DFT results

According to DD-r²SCANH, Sn2AgYS4 (P2/m, no. 10) has a calculated band-gap energy of 1.22 eV. According to PBEsol+D3, ordered LiCdP0.5Sb0.5 (R3m, no. 160) has a calculated band-gap energy of 0.00 eV. According to r2SCAN meta-GGA, ordered In0.5Al0.5P0.5Sb0.5 (Pmm2, no. 25) (under biaxial strain of -1% in the (001) plane) has a longest P–X distance (X = first-shell neighbor) of 2.584 Å and an out-of-plane strain normal to (001) of 1.013 %. According to r²SCAN+D3(BJ), Ga6Se5S (P3m1, no. 156) (+0.8% [1-100] uniaxial strain) has an average Poisson strain of -0.195 %. According to r²SCAN-L, HfZrS2Te2 (P-3m1) (+0.5% biaxial strain in the (0001) plane) has a calculated band-gap energy of 0.00 eV. At the DFT (PBEsol) level, TiMgF6 (Fm-3m, no. 225) shows a static εr of 6.3. At the LC-ωPBE level, Cu2GaBS4 (I-4) (+1.5% uniaxial strain along [100]) shows a calculated min. direct gap of 7.754 eV, a strain energy per atom of 1.111 meV/atom and an axial stress under uniaxial loading (tensile positive) of 1.506 GPa. According to r²SCAN+SOC, Sc3InGaN5 (Imm2) has a calculated min. direct gap of 1.579 eV. According to SOGGA, ordered In1.5Ga0.5S2Te (Cm, no. 8) has an atomic volume of 27.9 A^3/atom. According to HSE06 hybrid DFT, AlAgSc (P-6m2, no. 187) has a ΔEf of -0.41 eV/atom. At the HISS+SOC level, SrLiSb (P4/nmm, no. 129) shows a calculated min. direct gap of 1.266 eV, a hole effective mass mh* harmonically averaged over directions of 0.264 m_e, a G_VRH of 26.24 GPa, a Young's modulus (Voigt–Reuss–Hill average) of 63.27 GPa, an elastic constant C11 of 78.55 GPa and an elastic constant C12 of 13.60 GPa. At the vdW-DF2 level, Al2Ti2Zr (P4/mbm, no. 127) shows a ΔEf of -0.33 eV/atom. At the RPA@r²SCAN level, KHI2 (R-3m) shows a ΔEf of -0.89 eV/atom. At the GFN1-xTB (tight binding) level, ε-TiO (under biaxial strain of +3% in the (0001) plane) shows a near-Fermi-level density of states (DOS, window half-width ≈ 0.2 eV) of 1.016 states/eV per atom and an average in-plane stress (tensile positive) of 9.466 GPa. At the TASK level, MgAl2Te4 (R-3m) shows a hole effective mass mh* harmonically averaged over directions of 0.876 m_e. According to r2SCAN meta-GGA, Ta2La4Na2S11O (P1, no. 1) (at 1.5 gigapascals) has a longest La–X distance (X = first-shell neighbor) of 3.273 Å and a ΔV/V of -2.535 %. According to r2SCAN meta-GGA, ordered Ba0.5Ca0.5AgP (P-3m1, no. 164) (remark: without LO-TO splitting) has an ω_max(Γ) of 239 1/cm. At the DFT (PBEsol) level, TaAgCu4 (F-43m) shows a ΔEf of 0.08 eV/atom. According to HSE06 hybrid DFT, Hf4Co (I4/m) (at 6 GPa) has an atomic volume of 18.8 A^3/atom. At the HSE06 hybrid DFT level, LiO3 (Imm2, no. 44) shows an atomic volume of 9.5 A^3/atom. As measured, LiO3 (Imm2) has a volume of 9.78 Å³/atom (diffraction). At the r2SCAN meta-GGA level, ScY2 (Cmcm, no. 63) (cell parameters taken from La2Sc) shows a near-Fermi-level density of states (DOS, window half-width ≈ 0.4 eV) of 1.794 states/eV per atom, a direction-averaged Drude plasma frequency of 2.915 eV and a bulk resistivity × MFP, directional mean of 13.08 10⁻¹⁶ Ω m². At the HSE06 hybrid DFT level, NbYN2 (R-3m, no. 166) shows an elastic constant C13 of 161.1 GPa, an elastic constant C33 of 456.8 GPa, an elastic constant C44 of 178.5 GPa, an isotropic Poisson ratio (VRH) of 0.243, a vL (polycrystal) of 7.977 km/s and a speed of sound (shear waves, polycrystal) of 4.649 km/s. At the DFT (PBEsol) level, ordered Zn1.5Cd0.5OS (C2, no. 5) shows a lowest zone-center optical phonon frequency (negative if imaginary) of 77.89 1/cm. According to r2SCAN meta-GGA, BiLaNa2Te2S2 (P2/m, no. 10) (remark: doubtful) has an effective mass of electrons of 0.26 m_e.